formula, symmetry, case, theory, remark, result, observed
CsMnBr3 (cesium manganese bromide), P63/mmc, at 300 K, r2SCAN+U+rVV10, -, κL along a 0.45 W/(m K); lattice contribution to the b-axis thermal conductivity 0.45 W/(m K); κph ∥ c 1.5 W/(m K), -
MoTeO6, R-3, at 600 K, r2SCAN meta-GGA, -, κL along a 8.5 W/(m K); lattice contribution to the b-axis thermal conductivity 8.5 W/(m K); κph ∥ c 12 W/(m K), -
Ba3Sc2O5Se, P4/mmm, at 300 K, r2SCAN meta-GGA, -, κL along a 4.6 W/(m K); lattice contribution to the b-axis thermal conductivity 4.6 W/(m K); κph ∥ c 1.6 W/(m K), -
Mg5MnSe6, C2/m, at 300 K, r2SCAN meta-GGA, -, κL along a 5.0 W/(m K); lattice contribution to the b-axis thermal conductivity 4.8 W/(m K); κph ∥ c 5.0 W/(m K), -
Ba4Nb2WO12, R3m, at 600 K, r2SCAN meta-GGA, -, κL along a 1.7 W/(m K); lattice contribution to the b-axis thermal conductivity 1.7 W/(m K); κph ∥ c 1.1 W/(m K), -
alpha-PbO2-type zinc fluoride, -, at 300 K, r2SCAN meta-GGA, -, phonon thermal conductivity 5.1 W/(m K); phonon thermal conductivity of the isotopically pure crystal 5.2 W/(m K); κph with boundary scattering for 100 nm grains 4.1 W/(m K); lattice thermal diffusivity (D_lat) 1.6 mm²/s; isochoric heat capacity per unit volume 3.17 MJ/(m³ K); heat-capacity-weighted anharmonic linewidth (% of frequency) 3.2, -
Fe3TeO8, P2, at 600 K, r2SCAN+U, -, phonon thermal conductivity 5.3 W/(m K); phonon thermal conductivity of the isotopically pure crystal 5.4 W/(m K); κph with boundary scattering for 100 nm grains 4.1 W/(m K); lattice thermal diffusivity (D_lat) 1.5 mm²/s; isochoric heat capacity per unit volume 3.66 MJ/(m³ K); heat-capacity-weighted anharmonic linewidth (% of frequency) 2.9, -
Zn2Sn2As3P, C2, at 300 K, r2SCAN+rVV10, -, phonon thermal conductivity 19 W/(m K); phonon thermal conductivity of the isotopically pure crystal 19 W/(m K); κph with boundary scattering for 100 nm grains 6.2 W/(m K); lattice thermal diffusivity (D_lat) 12 mm²/s; isochoric heat capacity per unit volume 1.59 MJ/(m³ K); heat-capacity-weighted anharmonic linewidth (% of frequency) 1.1, "ZnSnP0.5As1.5 (alloy, I-42d): thermal conductivity 2.8 W/(m K) (300 K, flash thermal diffusivity)"
double perovskite Sr2ErRuO6, -, at 300 K, r2SCAN meta-GGA, -, phonon thermal conductivity 3.3 W/(m K); phonon thermal conductivity of the isotopically pure crystal 3.4 W/(m K); κph with boundary scattering for 100 nm grains 2.6 W/(m K); lattice thermal diffusivity (D_lat) 1.3 mm²/s; isochoric heat capacity per unit volume 2.50 MJ/(m³ K); heat-capacity-weighted anharmonic linewidth (% of frequency) 2.7, -
high-pressure clinoenstatite (magnesium metasilicate), C2/c, at 600 K, r2SCAN meta-GGA, -, phonon thermal conductivity 6.3 W/(m K); phonon thermal conductivity of the isotopically pure crystal 6.3 W/(m K); κph with boundary scattering for 100 nm grains 5.1 W/(m K); lattice thermal diffusivity (D_lat) 1.8 mm²/s; isochoric heat capacity per unit volume 3.57 MJ/(m³ K); heat-capacity-weighted anharmonic linewidth (% of frequency) 2.3, -
double perovskite LiSm2OsO6, -, at 300 K, r2SCAN meta-GGA, -, κL along a 3.6 W/(m K); lattice contribution to the b-axis thermal conductivity 3.4 W/(m K); κph ∥ c 3.8 W/(m K), -
FeAl, P4/mmm, at 300 K, r2SCAN meta-GGA, "metallic, and in good metals electrons carry most of the heat; the lattice part leaves out scattering by electrons, so may be too high", κL along a 9.5 W/(m K); lattice contribution to the b-axis thermal conductivity 9.5 W/(m K); κph ∥ c 12 W/(m K), -
In2AlP3, I-4m2, at 600 K, r2SCAN meta-GGA, -, phonon thermal conductivity 14 W/(m K); phonon thermal conductivity of the isotopically pure crystal 14 W/(m K); κph with boundary scattering for 100 nm grains 5.9 W/(m K); lattice thermal diffusivity (D_lat) 8.5 mm²/s; isochoric heat capacity per unit volume 1.68 MJ/(m³ K); heat-capacity-weighted anharmonic linewidth (% of frequency) 1.2, -
Pb2SnO4 (lead-tin yellow type I), P42/mbc, at 600 K, r2SCAN meta-GGA, -, phonon thermal conductivity 1.7 W/(m K); phonon thermal conductivity of the isotopically pure crystal 1.7 W/(m K); κph with boundary scattering for 100 nm grains 1.4 W/(m K); lattice thermal diffusivity (D_lat) 0.78 mm²/s; isochoric heat capacity per unit volume 2.23 MJ/(m³ K); heat-capacity-weighted anharmonic linewidth (% of frequency) 5.6, -
Sr2HfSnO6, P21/c, at 600 K, r2SCAN meta-GGA, -, κL along a 2.6 W/(m K); lattice contribution to the b-axis thermal conductivity 2.6 W/(m K); κph ∥ c 2.6 W/(m K), -
Zn2PdO4, P4122, at 600 K, r2SCAN meta-GGA, -, phonon thermal conductivity 8.4 W/(m K); phonon thermal conductivity of the isotopically pure crystal 8.4 W/(m K); κph with boundary scattering for 100 nm grains 4.3 W/(m K); lattice thermal diffusivity (D_lat) 2.4 mm²/s; isochoric heat capacity per unit volume 3.52 MJ/(m³ K); heat-capacity-weighted anharmonic linewidth (% of frequency) 3.2, -